Simulation summary

## orthorhombic black phosphorus, 300 K
r²SCAN+rVV10 results
lattice thermal conductivity (a): 94 W/(m K)
lattice thermal conductivity (b): 6.4 W/(m K)
lattice thermal conductivity (c): 38 W/(m K)
measured: thermal conductivity 0.132 W/(cm K) (black, polycrystal, 273.2 K), thermal conductivity 34 W/(m K) (along c, 295 K, time-domain thermoreflectance)

## C2H5N3OS (P21/c)
r²SCAN+rVV10 results
vibrational free energy (50 K): 203 meV/atom
vibrational free energy (100 K): 201 meV/atom
vibrational free energy (200 K): 195 meV/atom
vibrational free energy (298 K): 184 meV/atom
vibrational free energy (600 K): 130 meV/atom
vibrational free energy (1000 K): 20 meV/atom